At the r2SCAN meta-GGA level, Lu2YLaO6 (Pm, No. 6) (remark: doubtful: the result may have an error that comes from the set-up or the analysis) shows a longest Lu bond length in the first coordination shell of 2.549 Å.
According to DFT (PBE), SnSi5C6 (P3m1, No. 156) (+1.5% biaxial strain in the (0001) plane) has a mean atomic volume of 11.7 Å3/atom.
At the SCC-DFTB (tight binding) level, silver (C2/m, No. 12) (-2.4% biaxial strain in the (001) plane) shows a mean atomic volume of 19.1 Å3/atom. Measurements on unstrained Ag (Fm-3m) find a volume of 17.06 Å³/atom (diffraction).
At the rev-vdW-DF2 level, AlBN2 (Pmm2, No. 25) (at 2 GPa) shows a mean atomic volume of 11.1 Å3/atom.
At the SevenNet-l3i5+D3(BJ) (machine-learned potential) level, In7NP3As3 (Imm2, No. 44) (-0.75% biaxial strain in the (001) plane) shows a mean atomic volume of 24.8 Å3/atom.
At the DFT (PBEsol) level, W2ZrN3 (P-3m1, No. 164) (on the lattice of ZrNb2N3) shows an average distance from each atom to its closest neighbor of 2.181 Å and an average distance from the W site to its 6 nearest neighbors of 2.195 Å.
According to DFT (PBE), Bi3K4 (Cmcm, No. 63) has a calculated band gap of 0.00 eV.
At the DFT (PBEsol) level, PtSn3S7Se (R3m, No. 160) shows a mean atomic volume of 23.0 Å3/atom.
According to r2SCAN meta-GGA, Si5C3Ge2 (I-4m2, No. 119) (+3% biaxial strain in the (001) plane, other dimensions held) has an average distance from each atom to its closest neighbor of 2.073 Å, a shortest bond length from Ge to its first coordination sphere of 2.315 Å and a longest Ge bond length in the first coordination shell of 2.315 Å.
According to DFT (PBEsol), CuSnPF (P4/mmm, No. 123) (remark: without LO-TO splitting) has a highest optical phonon frequency at Γ of 378 1/cm.
At the DFT (PBEsol) level, TiSrLiH6 (F-43m, No. 216) (-1% uniaxial strain along [111]) shows a lattice constant a of 7.566 Å, a ρ of 2.277 g/cm^3, an average distance from each atom to its closest neighbor of 1.946 Å, a shortest bond length from Li to its first coordination sphere of 1.921 Å, a longest Li bond length in the first coordination shell of 1.947 Å and a ⟨ε_⊥⟩ of 0.326 %.
At the rigid-ion Morse (force field) level, scandium aluminate (C2/m, No. 12) shows a mean atomic volume of 10.9 Å3/atom. In experiments on ScAlO3 (Pnma), the volume is 9.30 Å³/atom (293 K, diffraction).
According to PET-OMAD-S (machine-learned potential), Ba4Hf2ZrTiO12 (I4mm) (-1.5% uniaxial strain along [100]) has a mean atomic volume of 13.8 Å3/atom.
According to PW91, ordered Ta0.5Nb0.5N (P-6, No. 174) (remark: doubtful) has a near-Fermi-level density of states (DOS, window half-width ≈ 0.4 eV) of 0.139 states/eV per atom.
According to PET-OMAD-S (machine-learned potential), scandium monotelluride (P6_3/mmc, No. 194) (-1.5% uniaxial strain along [11-20]) has an E_strain of 0.854 meV/atom and a uniaxial stress (+ tensile, − compressive) of -0.779 GPa.
At the r2SCAN meta-GGA level, InY3N4 (R-3m, No. 166) (remark: without LO-TO splitting) shows a highest optical phonon frequency at Γ of 582 1/cm.
According to r2SCAN meta-GGA, α-Sr3P2O8 (+1% uniaxial strain along [11-20]) has an electron effective mass m* of 0.45 m_0.
According to DFT (PBEsol), hafnium silicate (F-43m, No. 216) (on the lattice of TiSiO4) has a lowest ω_opt(Γ) (< 0 if imaginary) of -211.8 1/cm, a ⟨ε_∞⟩ of 2.234, a directionally averaged long-wavelength refractive index of 1.495 and a birefringence Δn (n_e − n_o) of 0.000. In experiments on unstrained HfSiO4 (phase not stated), the electronic permittivity is 3.8.
At the vdW-DF-cx level, Si2Ge2SSe7 (Cm, No. 8) shows a formation enthalpy of -0.35 eV per atom.
According to DFT (PBEsol), InCoNi2Sb (P3m1, No. 156) has a near-Fermi-level density of states (DOS, window half-width ≈ 0.2 eV) of 0.760 states/eV per atom.
According to MACE-MPA-0 (machine-learned potential), δ-tungsten mononitride (P-6m2, No. 187) (-0.75% uniaxial strain along [11-20]) has a lowest ω_opt(Γ) (< 0 if imaginary) of 471.5 1/cm.
At the DFT (PBE) level, Sn3GeSi2N8 (Pm, No. 6) (+0.75% uniaxial strain along [010]) shows a mean atomic volume of 13.9 Å3/atom.
According to PBE+D3(BJ), BiSb3Se3Te3 (R3m, No. 160) (remark: doubtful: the gap is so narrow that the bands may be inverted) has a hole eff. mass (directional harmonic avg.) of 0.272 m_0.
According to revTPSS, PtNi3 (P2/m) (at 12 GPa) has a magnetic moment per atom of 0.51 μB per atom. As measured, Ni0.75Pt0.25 (alloy) at ambient pressure has a saturation moment per atom of 0.44 μB.